Within r²SCAN+rVV10, Sr4CaCl10 (Immm) is found to have a formation energy of -2.89 eV/atom. Within r2SCAN, HfO5Y2 (Cmcm) is found to have a formation energy of -3.82 eV/atom. Co5FeGa2 (P4/mmm) was studied in r2SCAN, where its formation energy equals -0.18 eV/atom. Cu3AsS4 (Pmn21) was studied in HSE06, where its formation energy equals -0.30 eV/atom. When it is measured, the formation enthalpy is -0.2231 eV/atom (powder, 298 K, EMF). Within r2SCAN, AgAlCs2F6 (Fm-3m) is found to have a formation energy of -3.06 eV/atom. Within r2SCAN, Fe3Ge2Zr (P63/mmc) is found to have a formation energy of -0.31 eV/atom. LiO10V4 (Pmn21) was studied in r²SCAN+U, where its formation energy equals -2.36 eV/atom. Within r2SCAN, La6TaO12 (R-3) is found to have a formation energy of -3.53 eV/atom. Within r²SCAN+U+rVV10, F3Ti (C2/c) is found to have a formation energy of -3.68 eV/atom. In the lab, F3Ti (R-3c) shows a formation enthalpy of -343.1 kcal/mol (298 K). Within r2SCAN, Y2WO6 (P42/mnm) is found to have a formation energy of -3.23 eV/atom. In the lab, Y2WO6 (P2/c) shows a formation enthalpy of -2929 kJ/mol. Within r2SCAN, As4EuSr2 (Fdd2) is found to have a formation energy of -1.16 eV/atom. lanarkite-type MoO5Pb2 was studied in r2SCAN, where its formation energy equals -1.80 eV/atom. Experiment gives MoO5Pb2 (C2/m) a formation enthalpy of -1274 kJ/mol (298.15 K, solution calorimetry). Within r2SCAN, C15 Ni2Sc is found to have a formation energy of -0.49 eV/atom. Measurements on Ni2Sc (Fd-3m) find a formation enthalpy of -129 kJ/mol, or -0.4457 eV/atom (powder, direct synthesis calorimetry). Within r²SCAN+rVV10, Li3P11 (Cm) is found to have a formation energy of -0.32 eV/atom. A15 Nb3Ga (Pm-3n) was studied in PBEsol, where its formation energy equals -0.21 eV/atom. Within r2SCAN, La2Na2O10Ti3 (I4/mmm) is found to have a formation energy of -3.29 eV/atom.